Calculated properties

WVN (space group C2/m) | SevenNet-0 (machine-learned potential) (remark: without LO-TO splitting) | highest phonon wavenumber at q = 0 (without LO–TO splitting): 641 cm^-1
orthorhombic Pb4SeTe3 (space group Cmmm) | DFT (r2SCAN) (remark: without LO-TO splitting) | highest phonon wavenumber at q = 0 (without LO–TO splitting): 115 cm^-1
tetragonal AgCuHgSiSe4 (space group I-4) | DFT (LDA) (remark: without LO-TO splitting) | highest phonon wavenumber at q = 0 (without LO–TO splitting): 399 cm^-1
L10 AuCu, +1% [100] uniaxial strain | PET-OMAD-S (machine-learned potential) (remark: without LO-TO splitting) | highest phonon wavenumber at q = 0 (without LO–TO splitting): 197 cm^-1
tetragonal Nb2VC3 (space group P4/mmm) | PET-OMat-S (machine-learned potential) (remark: without LO-TO splitting) | highest phonon wavenumber at q = 0 (without LO–TO splitting): 728 cm^-1
orthorhombic Rh2CdCu3 (space group Cmmm) | DFT (PBEsol) (remark: without LO-TO splitting) | highest phonon wavenumber at q = 0 (without LO–TO splitting): 243 cm^-1
CuAu-type copper gallium diselenide | BEEF-vdW (remark: without LO-TO splitting) | highest phonon wavenumber at q = 0 (without LO–TO splitting): 249 cm^-1; vs observed: CuGaSe2 (I-42d): highest zone-centre phonon = 257 cm⁻¹ (polarised infrared reflectivity)
Cs4BeP2 (space group R-3m) | MACE-MPA-0 (machine-learned potential) (remark: without LO-TO splitting) | highest phonon wavenumber at q = 0 (without LO–TO splitting): 895 cm^-1
trigonal SiBiSe3 (space group P-31m) | rVV10 (remark: without LO-TO splitting) | highest phonon wavenumber at q = 0 (without LO–TO splitting): 510 cm^-1
rhombohedral CdInSbTe (space group R3m) | DFT (PBEsol) (remark: without LO-TO splitting) | highest phonon wavenumber at q = 0 (without LO–TO splitting): 178 cm^-1
tetragonal La2InGa (space group P4/mmm) | DFT (r2SCAN) (remark: without LO-TO splitting) | highest phonon wavenumber at q = 0 (without LO–TO splitting): 120 cm^-1
hcp Ru (space group P63/mmc) | GFN1-xTB (tight binding) (remark: without LO-TO splitting) | highest phonon wavenumber at q = 0 (without LO–TO splitting): 199 cm^-1
cubic AuIn2 (space group Fm-3m) | HISS (remark: without LO-TO splitting) | highest phonon wavenumber at q = 0 (without LO–TO splitting): 123 cm^-1
In3Al2P4Sb (space group R3m), +1.5% biaxial strain in the (0001) plane | DFT (PBEsol) (remark: without LO-TO splitting) | highest phonon wavenumber at q = 0 (without LO–TO splitting): 422 cm^-1
Ga2O3 (space group R-3) | DFT (PBEsol) (remark: without LO-TO splitting) | highest phonon wavenumber at q = 0 (without LO–TO splitting): 663 cm^-1; vs observed: Ga2O3 (β, C2/m): highest zone-centre phonon = 766.7 cm⁻¹ (298 K, Ag(10), highest Raman-active mode)
tetragonal Ba4Hf3O10 (space group I4/mmm), sheared by +1.5% between the [100] and [001] axes | hybrid DFT (HSE06) (remark: without LO-TO splitting) | highest phonon wavenumber at q = 0 (without LO–TO splitting): 713 cm^-1